cubic Mg2HfO4 (Fd-3m, no. 227), at 4 GPa
functional: r2SCAN
calculated bandgap energy: 5.34 eV

tetragonal SrTiPt2Ga (I-4m2, no. 119), -0.5% biaxial strain in the (001) plane
functional: PBEsol
calculated bandgap energy: 0.00 eV

trigonal CoPdAg2In (P3m1, no. 156), +2.4% biaxial strain in the (0001) plane
functional: HSE06
calculated bandgap energy: 0.00 eV

rhombohedral BaBi2B2O7 (R32, no. 155)
functional: B1WC
calculated bandgap energy: 3.53 eV

trigonal NaSrInF6 (P312, no. 149)
functional: optB88-vdW
calculated bandgap energy: 5.31 eV

rhombohedral AlFeB2O6 (R-3, no. 148)
functional: HISS
remark: not the ground state
calculated bandgap energy: 4.79 eV

tetragonal Cs2WOCl5 (I4mm, no. 107)
functional: r2SCAN
calculated bandgap energy: 0.00 eV

orthorhombic Ca2ZnO3 (Immm, no. 71)
functional: LDA
calculated bandgap energy: 1.01 eV

cubic Ba2HfZrO6 (Fm-3m, no. 225), -3% biaxial strain in the (001) plane
functional: r2SCAN+rVV10
calculated bandgap energy: 3.86 eV

GeO2 (Cmc21)
functional: DD-RSH-CAM+SOC
calculated bandgap energy: 7.19 eV
measured: GeO2 (rutile, P42/mnm): band gap 4.6 eV (single crystal, spectroscopic ellipsometry)

rhombohedral V2In2N (R-3m, no. 166)
functional: r2SCAN+SOC
calculated bandgap energy: 0.00 eV

rhombohedral VAl (R-3m, no. 166)
functional: PBEsol
calculated bandgap energy: 0.00 eV

trigonal SrLaPt2Ga2 (P-3m1, no. 164)
functional: SOGGA
calculated bandgap energy: 0.00 eV

Li2B (R-3m), on the lattice of Mg2B
functional: HSE06
calculated bandgap energy: 0.00 eV

Ba2AuP (Fm-3m), -0.75% biaxial strain in the (111) plane
functional: PBEsol
calculated bandgap energy: 0.53 eV

monoclinic HgZnSeS (Cc, no. 9), +2.4% uniaxial strain along [010]
functional: DSH
calculated bandgap energy: 1.43 eV